orthorhombic magnesium silicon nitride (Pna21), (100) face, slab thickness = 13.2 Å by PBE0@PBE → computed Eg^dir 4.395 eV [experiment: MgSiN2 (Pna21): smallest direct gap = 6.35 eV (film, optical transmittance)]
TiSi, (100) film, about 11 Å thick, with Ta for the outermost Ti by LDA+SOC → E_vac − EF 4.19 eV
ZnS (P42/mnm), (001) surface, 3.8 Å film by GGA-PBE → ionization potential (IP) 6.44 eV [experiment: ZnS (phase not stated): ionisation energy = 7.6 eV]
Mg2Ir4GaSb (R-3m) by GGA-PBE → unit-cell parameter a 4.428 angstrom, c lattice constant 21.70 angstrom
KInSn (F-43m) by GGA-PBEsol (remark: doubtful) → electronic density of states near the Fermi level (within about 0.4 eV) 0.113 states/eV per atom
zinc selenide, neutral vacancy on the selenium sublattice, Se-rich case, periodic cell with 32 atoms by PET-OMat-S (machine-learned potential) → E_f 3.41 eV
TiSnSe4 (P3m1), Ga substituting for Ti, 1 in 4 by PBE+D3(BJ) → unit-cell parameter a 3.724 angstrom, c lattice constant 11.70 angstrom, average of the 6 shortest interatomic distances from the doping site 2.625 angstrom, relative change in mean atomic volume -0.483 %
Pb2SSe (R-3m), (11-20) face, slab thickness = 8.5 Å by LAK (remark: doubtful: it includes the strain energy of another functional's geometry) → surface energy γ 0.23 J m⁻²
β-lithium nitride, neutral lithium antisite on the nitrogen site, 24-atom supercell by GGA-PBEsol (remark: doubtful) → computed max. energy gap near EF 0.753 eV [experiment: undoped Li3N (P6/mmm): band gap = 2.2 eV (300 K)]
TaWMo2Si8 (Pmmm), neutral tantalum antisite on the silicon site (next to 4 Mo, 5 Si and 1 Ta), 24-atom supercell by r²SCAN → mean outward relaxation of the nearest neighbours around the defect 0.042 angstrom, maximum host-atom displacement 0.050 angstrom
Si3N4, (0001) film, about 7 Å thick by PW91 → CBM depth below vacuum 3.95 eV
thortveitite-type In2Ge2O7 (C2/m), (110) surface, 5.2 Å film by vdW-DF2 → ionization potential (IP) 7.57 eV